Computed values

ordered K₁.₅Na₀.₅TeO₄ (P3̄m1)
functional: MACE-MPA-0 (machine-learned potential)
shear modulus (Hill average): 13.76 GPa
Young's modulus (Hill average): 35.54 GPa
elastic constant C11: 48.85 GPa
elastic constant C12: 19.28 GPa
elastic constant C13: 12.38 GPa
elastic constant C33: 71.58 GPa

CuNiTiZn (110) (P4mm), 8.6 Å thick film
functional: DFT (PBE)
mean distance to the nearest neighbour: 2.480 Å
distance between the film's outermost nuclei: 6.676 Å
shortest distance between two atoms: 2.386 Å

HfSnS4 (P-3m1), Nb substituting for Hf, 1 in 4
functional: B3LYP
calculated gap between filled and empty levels: 0.000 eV

W2MoSi4Ge2 (C2)
functional: PET-MAD-S 1.6+D3(BJ) (machine-learned potential)
bulk modulus: 193 GPa

HfZrNbN3 (Imm2), Ta substituting for Nb, 20% Ta
functional: DFT (PBE)
density of states within about 0.4 eV of the Fermi level: 0.345 states/eV per atom

LiNbO3-type lithium tantalate
functional: PET-MAD-S 1.6+D3(BJ) (machine-learned potential)
volume: 10.3 Å³ per atom
observed: volume = 10.57 Å³/atom (293 K, diffraction)

ordered Cs₃OI₀.₅Cl₀.₅ (P6̄m2)
functional: DFT (PBE)
density: 3.965 g/cm³
mean distance to the nearest neighbour: 3.089 Å
lattice constant a: 8.107 Å
lattice constant c: 7.296 Å
mean distance from I to its 12 nearest neighbours: 4.239 Å
mean distance from Cl to its 12 nearest neighbours: 4.237 Å

Ge₂Sc₂Se₅ (P3̄m1)
functional: hybrid DFT (HSE06)
calculated smallest direct gap: 1.246 eV

PtSSe₃Sn (Pm), sheet, layer count 1
functional: PBE+D3(BJ)
mean distance to the nearest neighbour: 2.502 Å
height between the outermost atoms: 3.092 Å
lattice constant a: 3.726 Å
lattice constant b: 6.429 Å

GeNiPdSi (010) (P2₁/m), 3.4 Å thick film
functional: DFT (PBE)
remark: doubtful: it includes the strain energy of another functional's geometry
surface energy: 1.44 J/m²

Cl₂INa₃ (C2/c)
functional: HSE06@PBE
calculated band gap: 4.88 eV

rocksalt titanium carbide (Fm3̄m)
functional: WC
volume: 9.9 Å³ per atom
observed: volume = 10.13 Å³/atom (diffraction)

ordered Hf₀.₅Ti₀.₅Ge₀.₅Si₁.₅ (100) (C2), 4.3 Å thick film
functional: DFT (r2SCAN)
mean distance to the nearest neighbour: 2.476 Å
distance between the film's outermost nuclei: 2.478 Å
shortest distance between two atoms: 2.415 Å

hexagonal iron germanide (101̄0), 11.5 Å thick film
functional: DFT (PBE)
density of states within about 0.2 eV of the Fermi level: 0.832 states/eV per atom
spin polarisation near the Fermi level: -31.80 %
largest spin moment on one atom: 1.859 μB

GaAlO3 (R3c), (11-20) surface, 9.8 Å film
functional: DFT (PBE)
ionization potential: 7.10 eV

As₄B₅GaSb₂ (Cm)
functional: MACE-MPA-0 (machine-learned potential)
shear modulus (Hill average): 46.57 GPa
Young's modulus (Hill average): 122.3 GPa
highest zone-centre vibration of the computed cell: 501.2 cm⁻¹
energy of mixing from GaB5As6 and GaB5Sb6 in the Cm structure: 46.53 meV/atom
Poisson's ratio (Hill average): 0.313
Vickers hardness (empirical estimate): 7.031 GPa

AsCuSiZr (100) (P4/nmm), 7.3 Å thick film
functional: DFT (r2SCAN)
work function: 4.60 eV

ordered W₀.₅Mo₀.₅Al₅ (P312), V_Al⁰ (site 5 of 5), simulation box of 36 atoms
functional: DFT (PBE)
mean outward shift of the defect site's first shell of neighbours: -0.027 Å
largest shift of a host atom: 0.146 Å

AlAsGaN (Pm)
functional: r²SCAN+D3(BJ)
density of states within about 0.4 eV of the Fermi level: 0.024 states/eV per atom

NaLi3Nb4O12 (C2)
functional: DFT (r2SCAN)
mean distance from Li to its 4 nearest neighbours: 2.074 Å
mean distance from Na to its 4 nearest neighbours: 2.474 Å

Ga₃PSb₂ (P3m1), V_P⁰, simulation box of 24 atoms
functional: DFT (LDA)
density of states within about 0.4 eV of the Fermi level: 0.269 states/eV per atom

ordered In₀.₅Al₀.₅N (I4̄2d)
functional: PET-MAD-S 1.6 (machine-learned potential)
formation energy: -0.85 eV per atom

ordered In₀.₂₅Ga₀.₂₅Al₀.₅Sb (I4̄2m)
functional: PET-OMat-S (machine-learned potential)
bulk modulus: 45 GPa

HfZr3O8 (I-42m), Y substituting for Zr (site 1 of 2), 1 in 12
functional: MACE-MPA-0 (machine-learned potential)
substitution energy: 1.03 eV

MnTe (P63/mmc), neutral Mn interstitial, 32-atom cell
functional: DFT (PBEsol)
remark: not the ground state
largest shift of a host atom: 0.162 Å

LaPd₂Sb₂ (P4/nmm), Li_Pd (4-fold site), dopant: Li, 25%
functional: MS2
remark: doubtful: the average over energy may be far from the value at the Fermi level itself, and can even change the other way
density of states within about 0.4 eV of the Fermi level: 0.363 states/eV per atom

CGeSi₂ (P4̄m2), Si_C⁰, relative to the pure elements, supercell of 32 atoms
functional: SCAN
remark: doubtful: it includes the strain energy of another functional's geometry
formation energy: -0.50 eV

SiGe (Pmma)
functional: DFT (PBE)
formation energy: 0.02 eV per atom

tetragonal diiron arsenide (100), 9.2 Å thick film
functional: DFT (PBE)
surface energy: 1.33 J/m²

Al₂Ga₃InN₆ (P3m1), V_Ga⁰ (site 2 of 3), simulation box of 36 atoms
functional: DFT (PBEsol)
net spin moment of the cell: 2.989 μB
largest spin moment on one atom: 0.268 μB

Cu₃Ni (111) (Pm3̄m), 8.2 Å thick film
functional: r²SCAN+rVV10
density of states within about 0.2 eV of the Fermi level: 0.464 states/eV per atom

sphalerite zinc selenide, Liᵢ⁰, Zn-rich case, periodic cell with 32 atoms
functional: PBE+D3(BJ)
remark: doubtful: it includes the strain energy of another functional's geometry
formation energy: 0.60 eV